Simulation summary

1. YAl3O6 [R3], neutral Y vacancy, 40-atom cell: optB86b-vdW calculated widest gap near the Fermi level 4.884 eV, calculated gap between filled and empty levels 0.000 eV
2. Mg3Zn2O5 [R-3m], neutral Zn-on-Mg antisite (site 1 of 2), 40-atom cell: PBE calculated widest gap near the Fermi level 2.269 eV, calculated gap between filled and empty levels 2.269 eV
3. Zn3TeO6 [#146]: HSE06+D3(BJ) calculated widest gap near the Fermi level 3.243 eV, calculated gap between filled and empty levels 3.243 eV
4. K4ZnP2 [#166], Ba_K defect (10-fold site), sublattice concentration 1/16: PBEsol calculated widest gap near the Fermi level 0.940 eV, calculated gap between filled and empty levels 0.000 eV
5. anatase-type ZrO2, neutral Va_O defect, periodic cell with 30 atoms: HSE06@PBE calculated widest gap near the Fermi level 3.964 eV, calculated gap between filled and empty levels 1.819 eV [experiment: ZrO2 (phase not stated): band gap 5.8 eV (gate oxide)]
6. HfSiC2 [#156], Ga_Si defect (site 1 of 2), sublattice concentration 1/18: r2SCAN+rVV10 calculated widest gap near the Fermi level 1.375 eV, calculated gap between filled and empty levels 0.000 eV
7. ordered In0.75Ga0.25P [#38], As_P defect (next to 2 Ga and 2 In), +2.25% biaxial strain in the (001) plane, 1/16 doping: r2SCAN+rVV10 calculated widest gap near the Fermi level 0.805 eV, calculated gap between filled and empty levels 0.805 eV [experiment: In0.75Ga0.25P (P63mc): band gap 1.6 eV (nanostructure, 10 K, photoluminescence assigned to band-to-band emission)]
8. ZnS [R3m], As substituting for S (site 1 of 3), 1 in 12: HSE06 calculated widest gap near the Fermi level 2.744 eV, calculated gap between filled and empty levels 0.000 eV [experiment: undoped ZnS (phase not stated): band gap 3.54 eV (300 K, direct)]
9. rhombohedral BaTiO3, N_O defect, N doping level: 16.7%: PBEsol calculated widest gap near the Fermi level 0.773 eV, calculated gap between filled and empty levels 0.000 eV [experiment: undoped BaTiO3 (P4mm): band gap 3.4 eV (bulk)]
10. hexagonal Li3Sb [#194]: PBEsol+D3(BJ) calculated widest gap near the Fermi level 0.287 eV, calculated gap between filled and empty levels 0.287 eV [experiment: band gap 1.0 eV (hexagonal, n-type)]
11. Cs3NbO8 [#121], neutral Va_Cs defect (12-fold site), periodic cell with 48 atoms: r2SCAN+D3(BJ) calculated widest gap near the Fermi level 3.199 eV, calculated gap between filled and empty levels 0.000 eV
12. α-Ga2O3 [R-3c], neutral O interstitial, 40-atom cell: PBE0@PBE calculated widest gap near the Fermi level 4.632 eV, calculated gap between filled and empty levels 4.632 eV [experiment: undoped Ga2O3 (α, corundum, R-3c): band gap 5.1 eV]
13. SnSi4C5 [R3m], N substituting for C (site 3 of 5), 6.67% N: r2SCANh calculated widest gap near the Fermi level 1.253 eV, calculated gap between filled and empty levels 0.000 eV
14. ordered AlSe0.75S0.25 [#156], with +3% equibiaxial strain applied parallel to (0001): B3LYP calculated widest gap near the Fermi level 2.377 eV, calculated gap between filled and empty levels 2.377 eV
15. 2H-MoS2 [#194], P_S defect, P doping level: 6.25%: LDA calculated widest gap near the Fermi level 0.373 eV, calculated gap between filled and empty levels 0.000 eV
16. ordered W0.5Mo0.5S1.75Se0.25 [#6], neutral W_Mo defect (next to 6 S), periodic cell with 24 atoms: HSE06@PBE calculated widest gap near the Fermi level 1.309 eV, calculated gap between filled and empty levels 1.309 eV